HSE06 hybrid DFT gives CuAu-ordered CuInS2 (P-4m2, no. 115) a theoretical energy band gap of 1.1 eV. Experiment gives CuInS2 (chalcopyrite, I-42d) a band gap of 1.55 eV (single crystal, 4.2 K, photoluminescence).
HSE06 hybrid DFT predicts that GdTeBr (Pmmn, no. 59) has a theoretical energy band gap of 2.2 eV.
r2SCAN meta-GGA gives MgInGaTe4 (I-4, no. 82) a theoretical energy band gap of 1.9 eV.
r2SCAN+rVV10 gives olivine-type Cd2GeO4 (Pnma, no. 62) a theoretical energy band gap of 1.7 eV. In experiments on it, the band gap is 3.15 eV (powder, photoelectrolysis spectra).